Calculated properties

In experiments on Cu (Fm-3m), the density is 8.93 g/cm³ (fcc) and a = 3.61 Å (cubic). PBEsol predicts that fcc Cu has a crystallographic density D_x of 9.216 g/cm³, an average nearest-neighbor distance of 2.530 Å, a unit-cell parameter a of 3.578 Å and an avg. NN distance at the Cu site (12 neighbors) of 2.530 Å.
PBEsol predicts that BaPO₂I (space group Cmcm) has a crystallographic density D_x of 4.895 g/cm³, an average nearest-neighbor distance of 2.320 Å, a unit-cell parameter a of 5.800 Å, a b of 15.47 Å, a length of lattice vector c of 4.947 Å and an avg. NN distance at the P site (4 neighbors) of 1.804 Å.
PBE gives spinel ZnIn₂O₄ (space group Fd3̄m) (-1% biaxial strain in the (001) plane) a crystallographic density D_x of 6.486 g/cm³, an average nearest-neighbor distance of 2.091 Å, a shortest O nearest-neighbour distance of 2.048 Å, a longest center-to-vertex distance in the O coordination polyhedron of 2.217 Å and an out-of-plane strain normal to (001) of 1.078 %.
Measurements on GeTe (rhombohedral, low-temperature, R3m) find a density of 6.2 g/cm³ (experimental density). PBEsol predicts that γ-GeTe has a crystallographic density D_x of 6.280 g/cm³, a b of 4.091 Å and a length of lattice vector c of 7.100 Å.
PBE predicts that La₂Au₂GeIn (space group P3m1) has a crystallographic density D_x of 9.322 g/cm³, an average nearest-neighbor distance of 2.895 Å, a unit-cell parameter a of 4.689 Å, a length of lattice vector c of 8.037 Å and an avg. NN distance at the In site (3 neighbors) of 2.751 Å.
PBEsol gives Ba₂SnTiO₆ (space group Fm3̄m) (-3% uniaxial strain along [110]) a crystallographic density D_x of 6.777 g/cm³, an average nearest-neighbor distance of 2.138 Å, a shortest Sn nearest-neighbour distance of 2.059 Å, a longest center-to-vertex distance in the Sn coordination polyhedron of 2.097 Å and a mean strain normal to the load axis of 0.758 %.
r2SCAN predicts that W₃Re (space group P4/mmm) has a crystallographic density D_x of 19.55 g/cm³, an average nearest-neighbor distance of 2.730 Å, a unit-cell parameter a of 4.460 Å, a length of lattice vector c of 3.150 Å and an avg. NN distance at the W site (8 neighbors) of 2.730 Å.
PBEsol gives ordered Mo₀.₄W₀.₆ (space group C2/m) a crystallographic density D_x of 15.85 g/cm³, an average nearest-neighbor distance of 2.719 Å, a unit-cell parameter a of 12.96 Å, a b of 4.458 Å, a length of lattice vector c of 2.722 Å and a β angle of the conventional unit cell of 98.03 °.
PBE+D3(BJ) predicts that ReMo₃S₈ (space group P6̄m2) has a crystallographic density D_x of 5.899 g/cm³, an average nearest-neighbor distance of 2.399 Å, a unit-cell parameter a of 3.146 Å, a length of lattice vector c of 23.99 Å and an avg. NN distance at the Re site (6 neighbors) of 2.395 Å.
rev-vdW-DF2 gives Ga₂PBr (space group P6̄m2) a crystallographic density D_x of 3.505 g/cm³, an average nearest-neighbor distance of 2.537 Å, a unit-cell parameter a of 3.871 Å, a length of lattice vector c of 18.28 Å and an avg. NN distance at the P site (3 neighbors) of 2.284 Å.
Experiment gives HAlO2 (Pnma) a density of 3.35 g/cm³ (α) and a = 9.421, b = 2.845, c = 4.401 Å (diffraction, on the paper's own axes). PBE gives diaspore (HAlO2) (space group Pnma) a crystallographic density D_x of 3.281 g/cm³, an average nearest-neighbor distance of 1.388 Å, a unit-cell parameter a of 9.517 Å, a b of 2.873 Å, a length of lattice vector c of 4.440 Å and an avg. NN distance at the Al site (6 neighbors) of 1.935 Å.
When SiO2 (amorphous, fused quartz) is measured, the density is 2200 kg/m³ (298 K). PBE+D3(BJ) gives SiO₂ (space group I4/mcm) a crystallographic density D_x of 2.596 g/cm³, an average nearest-neighbor distance of 1.673 Å, a unit-cell parameter a of 5.702 Å, a length of lattice vector c of 4.728 Å and an avg. NN distance at the O site (2 neighbors) of 1.673 Å.
PBE gives Co₃Bi₂Te₂ (space group C2/m) a crystallographic density D_x of 8.764 g/cm³, an average nearest-neighbor distance of 2.518 Å, a unit-cell parameter a of 11.01 Å, a b of 8.280 Å, a length of lattice vector c of 8.943 Å and a β angle of the conventional unit cell of 127.8 °.
r²SCAN+rVV10 predicts that WZrSe4 (space group P3m1) has a crystallographic density D_x of 7.051 g/cm³, an average nearest-neighbor distance of 2.615 Å, a unit-cell parameter a of 3.580 Å, a length of lattice vector c of 12.54 Å and an avg. NN distance at the Zr site (6 neighbors) of 2.653 Å.
PBEsol predicts that Mn₅PtNi₄ (space group P4/mmm) has a crystallographic density D_x of 9.484 g/cm³, an average nearest-neighbor distance of 2.506 Å, a unit-cell parameter a of 2.831 Å, a length of lattice vector c of 15.40 Å and an avg. NN distance at the Mn site (12 neighbors) of 2.628 Å.
PBE gives YPt₂Sb₂ (space group I4/mmm) (remark: doubtful) a crystallographic density D_x of 10.33 g/cm³.
LDA predicts that AlGaAs2 (space group Pmc21) has a crystallographic density D_x of 4.580 g/cm³ and an average nearest-neighbor distance of 2.435 Å.
When CoPt (P4/mmm) is measured, the density is 15.5 g/cm³ (equiatomic permanent-magnet alloy). PBEsol gives CoPt (space group P6₃/mmc) (spins alternating (10-10) planes) a crystallographic density D_x of 16.16 g/cm³ and an average nearest-neighbor distance of 2.585 Å.
r2SCAN predicts that ordered RuSn₀.₂₅Si₀.₇₅ (space group R3) has a crystallographic density D_x of 8.887 g/cm³, an average nearest-neighbor distance of 2.438 Å, a unit-cell parameter a of 6.748 Å, a length of lattice vector c of 8.632 Å and an avg. NN distance at the Sn site (13 neighbors) of 2.819 Å.
In the lab, EuAu5 (P6/mmm) shows a = 5.576, c = 4.575 Å (diffraction). PBEsol gives EuAu₅ (space group P6/mmm) a crystallographic density D_x of 15.51 g/cm³, an average nearest-neighbor distance of 2.846 Å, a unit-cell parameter a of 5.522 Å, a length of lattice vector c of 4.609 Å and an avg. NN distance at the Eu site (18 neighbors) of 3.460 Å.
PBE gives Y₅Si₃Ge (space group P6₃/mcm) a crystallographic density D_x of 4.736 g/cm³, an average nearest-neighbor distance of 2.952 Å, a unit-cell parameter a of 8.760 Å, a length of lattice vector c of 6.346 Å and an avg. NN distance at the Ge site (6 neighbors) of 2.810 Å.
PBEsol predicts that Sc₂FeO₃S (space group P6̄m2) (spins alternating (0001) planes) has a crystallographic density D_x of 3.751 g/cm³ and an average nearest-neighbor distance of 2.079 Å.
PBE+D3(BJ) predicts that LiAsNF (space group R3m) has a crystallographic density D_x of 3.926 g/cm³, an average nearest-neighbor distance of 1.890 Å, a unit-cell parameter a of 2.990 Å, a length of lattice vector c of 18.83 Å and an avg. NN distance at the Li site (3 neighbors) of 1.792 Å.
PBE gives ordered In₀.₅Ga₀.₅O (space group P3m1) a crystallographic density D_x of 5.086 g/cm³, an average nearest-neighbor distance of 1.991 Å, a unit-cell parameter a of 3.225 Å, a length of lattice vector c of 7.849 Å and an avg. NN distance at the In site (4 neighbors) of 2.567 Å.